Ag4Ga3Sc8Sn in Pm-3m, pH: 0 / a Pourbaix diagram (r2SCAN, with tabulated energies of ions and oxides) / driving force to decompose in water at pH 0 and 0.4 V: 4.05 eV per atom / share of its atoms other than O and H that dissolve or leave as gas at pH 0 and 0.4 V: 69 % / volume of the solids with oxygen that it turns into at pH 0 and 0.4 V, over its own: 0.1